[HSE] SrIn2I8 (C2/m): calculated bandgap energy = 2.73 eV
[r²SCAN] Cu₅Cr₂O₁₀ (P1̄, no. 2) (remark: the magnetic order is undecided): largest local moment = 0.52 μB, magnetisation μ_0M = 0.17 T, energy change from FM to the most stable non-FM ordering = 1 meV per magnetic atom
[r²SCAN] Ca₆Zn₂N (Fm3̄m, no. 225): incompressibility = 33 GPa
[r²SCAN] Li₂MgSnSe₄ (I4̄, no. 82): G-modulus = 14 GPa, elastic modulus (E) = 37 GPa
[HSE06, with r²SCAN's spin-orbit correction] cubic BAs (F-43m): calculated absorber band gap in the cell = 1.76 eV; vs observed: band gap 1.82 eV (cubic (zinc blende), single crystal, 300 K, UV-visible absorption)
[r²SCAN] B2 LaMg (Pm-3m): mean atomic volume = 31.5 Å^3/atom; vs observed: volume 31.29 Å³/atom (diffraction)
[r²SCAN+U+rVV10] Cu2Zn3O2(AsO4)2 (P-1): G-modulus = 40.2 GPa, elastic modulus (E) = 104 GPa
[HSEsol] Sr₂CuCrO₃S (P4/nmm, no. 129): net spin moment = 0.00 μ_B/atom
[HSE] LiBH3 (C2/m): calculated bandgap energy = 6.19 eV
[HSE] CuAu-I ordered In₀.₅Ga₀.₅As: calculated bandgap energy = 0.71 eV; vs observed: In0.5Ga0.5As (alloy, F-43m): band gap 0.72 eV (polycrystal, 300 K, direct, n = 5e16 to 2.5e18 cm-3, photoconductivity)
[r²SCAN] chalcopyrite magnesium silicon arsenide: mean atomic volume = 23.4 Å^3/atom
[r²SCAN+U] FeSbO₃ (201) surface (Pnma, no. 62) (remark: perhaps lowered by a distortion): surface formation energy = 0.26 J/m^2
[r²SCAN] SrPdSb (P6̄m2, no. 187): mean atomic volume = 27.3 Å^3/atom
[HSE] LiAgF4 (C2/c): calculated bandgap energy = 3.40 eV
[r²SCAN] Gd₃RuO₇ (Cmc2₁, no. 36) (remark: the magnetic order is undecided): net spin moment = 0.64 μ_B/atom
[DD-RSH-CAM with spin-orbit coupling] stannite Cu₂ZnSiTe₄: calculated bandgap energy = 0.96 eV; vs observed: band gap 1.47 eV (tetragonal)